{"formula": "YFBr2", "case": "I substituting for Br in a sheet, 1 in 18", "xc": "DFT (LDA)", "calculated largest energy gap near the Fermi level [eV]": 3.107, "calculated energy gap between occupied and unoccupied states [eV]": 3.107}
{"formula": "CdSiP2 chalcopyrite", "case": "Mg_Cd, 1 in 8", "xc": "DFT-r2SCAN", "calculated largest energy gap near the Fermi level [eV]": 1.602, "calculated energy gap between occupied and unoccupied states [eV]": 1.602, "experiment": "undoped CdSiP2 (chalcopyrite, I-42d): band gap = 2.2 eV (0 K)"}
{"formula": "MgV2O6", "sg": "C2/m, no. 12", "case": "Se_O (5-fold site), 1 in 36", "xc": "r²SCAN0", "calculated largest energy gap near the Fermi level [eV]": 3.623, "calculated energy gap between occupied and unoccupied states [eV]": 3.623}
{"formula": "VCoSi", "sg": "R-3m, no. 166", "xc": "DFT-HSE06", "calculated largest energy gap near the Fermi level [eV]": 0.590, "calculated energy gap between occupied and unoccupied states [eV]": 0.590}
{"formula": "Cs2Sr2AsBi", "sg": "P4mm, no. 99", "xc": "evGW0@r²SCAN", "calculated largest energy gap near the Fermi level [eV]": 1.673, "calculated energy gap between occupied and unoccupied states [eV]": 1.673}
{"formula": "YInO3", "sg": "Pnma, no. 62", "case": "Ga_In, 1 in 8", "xc": "DFT (LDA)", "calculated largest energy gap near the Fermi level [eV]": 2.745, "calculated energy gap between occupied and unoccupied states [eV]": 2.745, "experiment": "undoped YInO3 (P63cm): band gap = 3.8 eV (powder, diffuse reflectance edge)"}
{"formula": "CsCuC2", "sg": "P42/mmc, no. 131", "xc": "DFT (LDA)", "calculated largest energy gap near the Fermi level [eV]": 1.649, "calculated energy gap between occupied and unoccupied states [eV]": 1.649}
{"formula": "ZrSn4S6Se4", "sg": "P3m1, no. 156", "case": "N_S (site 4 of 6), 1 in 18", "xc": "N12", "calculated largest energy gap near the Fermi level [eV]": 0.333, "calculated energy gap between occupied and unoccupied states [eV]": 0.333}
{"formula": "KHClI", "sg": "Pm, no. 6", "case": "Na_K, 1 in 8", "xc": "DFT-HSE06", "calculated largest energy gap near the Fermi level [eV]": 4.837, "calculated energy gap between occupied and unoccupied states [eV]": 4.837}
{"formula": "Cd5Zn2Se7", "sg": "R3m, no. 160", "case": "Ag_Cd (site 3 of 5), 20% Ag", "xc": "DFT-HSE06", "calculated largest energy gap near the Fermi level [eV]": 0.640, "calculated energy gap between occupied and unoccupied states [eV]": 0.000}
{"formula": "Sn3S3Se2Te", "sg": "P1, no. 1", "case": "I_Te, 1 in 4", "xc": "HSE06+D3(BJ)", "calculated largest energy gap near the Fermi level [eV]": 0.707, "calculated energy gap between occupied and unoccupied states [eV]": 0.000}
{"formula": "Cd8Se3Te5", "sg": "Cm, no. 8", "xc": "DFT-HSE06", "calculated largest energy gap near the Fermi level [eV]": 1.352, "calculated energy gap between occupied and unoccupied states [eV]": 1.352}